Calculations on MgNb2Co3Sb3 (space group Cc) with PBE yield a magnetic moment of 0.00 μB/atom. Calculations on KAlICl3 (space group Pnma) with r2SCAN yield a volume of 33.3 Å³/atom. Calculations on Ba(OH)Cl·2H2O (space group P4/nmm) with HSE06 yield a calculated least direct gap of 6.08 eV. With r2SCAN, we obtain for HfIr2 (space group P63/mmc) a magnetic moment of 0.00 μB/atom. Calculations on In2ZrBr6 (space group P21/c) with HSE06 yield a calculated least direct gap of 2.60 eV. With r2SCAN, we obtain for ZnNi2O4 (space group I41/amd) a volume of 9.8 Å³/atom. Calculations on ordered U3Ni3Sb2.5As1.5 (space group R3) with r2SCAN+rVV10 yield a largest atomic moment of 1.97 μB, a magnetisation of 0.36 T and a lead of parallel spins over the best other order of 6 meV per magnetic atom. With HSE06, we obtain for LiI (space group F-43m) a formation energy of -1.32 eV/atom. When LiI (cubic, Fm-3m) is measured, the formation enthalpy is -271 kJ/mol, or -1.4 eV/atom. Calculations on LuThBi (space group P4/nmm) with r2SCAN+rVV10 yield a shear modulus of 31.2 GPa and a Young's modulus of 82.4 GPa. Calculations on BeFeF5 (space group C2/c) with r2SCAN+U yield a magnetic moment of 0.00 μB/atom. Calculations on LaMnC (space group P42/mmc) with PBE yield a largest atomic moment of 2.38 μB, a magnetisation of 0.00 T, a size of the spin polarisation at Fermi level of 0.0 % and a lead of parallel spins over the best other order of -18 meV per magnetic atom. With r2SCAN, we obtain for KFe2S2 (space group I4/mmm) a density of 3.70 g/cm³, an energy above competing phases of 25 meV/atom and a cohesive energy of 4.04 eV/atom. With r2SCAN+rVV10, we obtain for LuBiCl6 (space group R-3) a magnetic moment of 0.00 μB/atom. With r2SCAN, we obtain for AgBa2WO6 (space group C2/m) a formation energy of -2.36 eV/atom. With r2SCAN+U, we obtain for MnB2O4 (space group C2221) a largest atomic moment of 4.25 μB, a magnetisation of 0.00 T and a lead of parallel spins over the best other order of -7.6 meV per magnetic atom. With r2SCAN, we obtain for RbTlGeTe4 (space group I-4) a formation energy of -0.39 eV/atom. Calculations on Mn4Ni3Cu3Si2 (space group P-6m2) with r2SCAN yield a volume of 12.3 Å³/atom. Calculations on Rb2AgVSe4 (space group Fddd) with r2SCAN+rVV10 yield a volume of 30.2 Å³/atom. Experimentally, it has a volume of 30.71 Å³/atom (diffraction). With PBEsol+DMFT at 600 K, paramagnetic, we obtain for KNiO2 (space group C2/m) (double counting: following, kelvin: 600) a gap of the paramagnet by DMFT of 1.7 eV, a paramagnet's largest lasting local moment along one axis by DMFT of 1.1 μB and a largest instantaneous local moment along one axis by DMFT of 1.35 μB. With r2SCAN, we obtain for Cs3NiO2(TeO3) (space group P-1) a largest atomic moment of 0.64 μB, a magnetisation of 0.05 T and a lead of parallel spins over the best other order of 0.0 meV per magnetic atom. Calculations on CsCu2I3 (space group Cmcm) with r2SCAN yield a volume of 35.7 Å³/atom. As measured, CsCu2I3 (Cmcm) has a volume of 35.30 Å³/atom (diffraction). Calculations on PbAl2Te4 (space group P4/nbm) with r2SCAN+rVV10 yield a magnetic moment of 0.00 μB/atom. Calculations on SrBeSi2N4 (space group P-62c) with r2SCAN yield a magnetic moment of 0.00 μB/atom. Calculations on Cr2F5 (space group P-1) (element: Cr) with r2SCAN+U (U by linear response) yield a band gap by r2SCAN with its own U alone of 4.40 eV. With PBEsol, we obtain for LiEu2SbO6 (space group R3) a PBEsol gap of the bands other than f, at the valence in the Hubbard-I limit of 3.8 eV. With r2SCAN, we obtain for RbPbF3 (space group Pnma) a density of 5.96 g/cm³, an energy above competing phases of 9 meV/atom and a cohesive energy of 3.93 eV/atom. With HSE06, we obtain for pyrite-type PtSb2 (space group Pa-3) a calculated band gap of 0.05 eV. In experiments on PtSb2 (Pa-3), the band gap is 0.11 eV (pyrite). Calculations on Ca4Ni3Ge12 (space group P4mm) with r2SCAN yield a density of 5.61 g/cm³, an energy above competing phases of 75 meV/atom, a cohesive energy of 4.00 eV/atom and a states at Fermi level of 0.34 per eV per atom. With vdW-DF-cx, we obtain for SnAs2S (space group Pmn21) a formation energy of -0.24 eV/atom. With HSE06, we obtain for NaCuNiF6 (space group R3) a volume of 12.1 Å³/atom. With r2SCAN, we obtain for CaRh4As3 (space group P4/mmm) a magnetic moment of 0.00 μB/atom. Calculations on SrMnSn (space group P4/nmm) with r2SCAN+rVV10 yield a magnetic moment of 0.00 μB/atom.